DFT-PBE gives Na₂NiO₂ in P3̄m1 a net magnetization of 0.3 Bohr magnetons per atom. PBE+D3(BJ) predicts that CuSiO₃ in Pmn2₁ has a mean density of states in a window of roughly ±0.2 eV centred on EF of 0.369 states/eV per atom. HSE06@PBE predicts that Rb₂PbO₃ in Cmc2₁ (biaxially strained by -3% in the (001) plane) has a calculated Eg of 2.7 eV. DFT-PBEsol gives W₃Mn₃Pt₂ in P6̄m2 (biaxially strained by +1.5% in the (112̄0) plane) a mean density of states in a window of roughly ±0.2 eV centred on EF of 0.965 states/eV per atom, an elastic strain energy of 8.968 meV per atom and a ⟨σ∥⟩ (tension positive) of 7.005 GPa. DFT-r2SCAN gives PbTi₂SnO₆ in P4/mmm (at 3 GPa) a (V − V0)/V0 of -1.496 %. PET-OMat-S (machine-learned potential) predicts that WTeMo₂O₁₂ in P4 (biaxially strained by -1.5% in the (100) plane) has an elastic strain energy of 5.599 meV per atom and a ⟨σ∥⟩ (tension positive) of -4.516 GPa. DFT (LDA) gives Mg₂Ni in I4/mcm (remark: doubtful) a mean density of states in a window of roughly ±0.2 eV centred on EF of 0.315 states/eV per atom. DFT-PBEsol predicts that NiZnSn₂ in P3̄m1 has a mean density of states in a window of roughly ±0.2 eV centred on EF of 0.384 states/eV per atom and a mean carrier speed at the Fermi energy of 8.914 10⁵ m/s. DFT (LDA) gives MgZnO₂ in P4̄m2 a static relative permittivity of 7. r²SCAN+rVV10 predicts that H₂CoO₂ in P3̄m1 (biaxially strained by -0.5% in the (0001) plane) has a calculated Eg of 0.0 eV. MACE-MPA-0 (machine-learned potential) gives Li₄H₃O₃Br in P2₁/m a formation energy per atom of -1.7 eV per atom. DFT-PBEsol predicts that CsLuMn₂O₆ in P6̄m2 (at 6 GPa) has a mean density of states in a window of roughly ±0.2 eV centred on EF of 0.353 states/eV per atom, a spin polarisation near the Fermi level of 64.29 % and a largest on-site spin moment of 2.267 μ_B. DFT-r2SCAN gives MgCd₂ZnS₄ in P3m1 (-1% [11̄00] uniaxial strain) an effective mass of electrons of 0.20 m₀. Tersoff (force field) gives 27R-SiC (biaxially strained by +3% in the (0001) plane) a cell volume per atom of 10 Å³/atom. In experiments on unstrained SiC (27-layer polytype, R3m), the volume is 10.34 Å³/atom (diffraction). DFT (LDA) predicts that NaAu₂Ag₂P₄ in P3̄m1 has a cell volume per atom of 20 Å³/atom. DFT-PBEsol gives MgCdZnO₃ in Cm (shear strain of +3% between the [010] and [001] directions) (remark: without LO-TO splitting) a highest optical phonon frequency at Γ of 532 1/cm. RPBE predicts that RuCoNiSi₆ in Imm2 has a cell volume per atom of 14 Å³/atom. rigid-ion Morse (force field) gives MgZn₂O₃ in Cc (-1.5% [001] uniaxial strain) a cell volume per atom of 12 Å³/atom. BLYP gives RbLiAu₂ in P4/mmm a lowest optical phonon frequency at Γ (imaginary shown as negative) of 41.57 1/cm. rigid-ion Morse (force field) predicts that BaCaSn₂O₆ in Amm2 has a lowest optical phonon frequency at Γ (imaginary shown as negative) of -33.36 1/cm. DFT-PBE predicts that a freestanding sheet of AuAlSe₂ (ε_biax = +1.5% in plane) (remark: doubtful) has an electron affinity χ of 4.7 eV. DFT-r2SCAN predicts that LiNbSO in Pmm2 (-1.6% uniaxial strain along [100]) has a calculated Eg of 0.0 eV. vdW-DF-cx gives CaCl2-type CaBr₂ (biaxially strained by +2.4% in the (100) plane) a calculated Eg (direct) of 4.439 eV. DFT (LDA) predicts that TaNbMo₂C₂ in P3m1 (P3m1 atomic arrangement with 10% mixed pairs) has a mean density of states in a window of roughly ±0.4 eV centred on EF of 0.417 states/eV per atom and a relative energy taking the P3m1 atomic ordering with 40% unlike-species pairs as zero of 19.08 meV per atom.